First-principles data

In experiments on unstrained Ti2O3 (R-3c), a = 5.148, c = 13.636 Å (298 K) and the density is 4.486 g/cm³ (298 K).
Task: estimate the DFT (PBEsol) result for corundum-type Ti$_2$O$_3$ (#167) ((10-10) plane strained biaxially by -0.5%).
Answer: lattice constant c 13.81 Å, density 4.707 g/cm³, mean distance to the nearest neighbour 1.994 Å, shortest distance from Ti to its first shell of neighbours 1.992 Å, longest distance from Ti to its first shell of neighbours 2.057 Å and strain normal to the (10-10) plane 0.495 %

Q: What does DFT (PBEsol) give for RuHfSr$_2$O$_6$ (#87) (+2.4% [100] uniaxial strain)?
A: The lattice constant c is 8.008 Å, the density is 7.143 g/cm³, the mean distance to the nearest neighbour is 2.112 Å, the shortest distance from Hf to its first shell of neighbours is 2.036 Å, the longest distance from Hf to its first shell of neighbours is 2.057 Å and the mean transverse strain is -0.672 %.

As measured, unstrained TbCoGa5 (HoCoGa5 type, P4/mmm) has a = 4.217, c = 6.809 Å.
Task: estimate the DFT (PBE) result for TbCoGa5 (P4/mmm) (+1.2% biaxial strain in the (100) plane).
Answer: lattice constant c 6.882 Å, density 7.569 g/cm³, mean distance to the nearest neighbour 2.636 Å, shortest distance from Co to its first shell of neighbours 2.477 Å, longest distance from Co to its first shell of neighbours 2.508 Å and strain normal to the (100) plane -0.550 %

Q: What does DFT (PBEsol) give for In$_2$Sc$_2$YN$_5$ (#160) (+1.5% [11-20] uniaxial strain)?
A: The lattice constant c is 39.30 Å, the density is 6.384 g/cm³, the mean distance to the nearest neighbour is 2.276 Å, the shortest distance from Sc to its first shell of neighbours is 2.240 Å, the longest distance from Sc to its first shell of neighbours is 2.323 Å and the mean transverse strain is -0.350 %.

Task: estimate the DFT (PBEsol) result for ZnCu$_2$O$_4$ (#88) ((110) plane strained biaxially by +1%).
Answer: lattice constant c 8.140 Å, density 5.949 g/cm³, mean distance to the nearest neighbour 1.869 Å, shortest distance from Cu to its first shell of neighbours 1.846 Å, longest distance from Cu to its first shell of neighbours 1.863 Å and strain normal to the (110) plane -1.504 %

Task: estimate the DFT (PBE) result for TiHf$_4$CN$_4$ (#160) ((10-10) plane strained biaxially by -1.5%).
Answer: lattice constant c 38.34 Å, density 12.28 g/cm³, mean distance to the nearest neighbour 2.216 Å, shortest distance from Hf to its first shell of neighbours 2.199 Å, longest distance from Hf to its first shell of neighbours 2.319 Å and strain normal to the (10-10) plane 1.076 %

Task: estimate the r2SCAN+rVV10 result for Ga$_2$Pb$_2$Te$_5$ (#164) (remark: doubtful: two programs disagree under rev-vdW-DF2).
Answer: lattice constant c 17.66 Å

Q: What does DFT (PBE) give for Y$_2$AgGe$_2$ (#127) ((100) plane strained biaxially by -1%)?
A: The lattice constant c is 4.232 Å, the density is 6.619 g/cm³, the mean distance to the nearest neighbour is 2.747 Å, the shortest distance from Ag to its first shell of neighbours is 2.790 Å, the longest distance from Ag to its first shell of neighbours is 2.847 Å and the strain normal to the (100) plane is 0.938 %.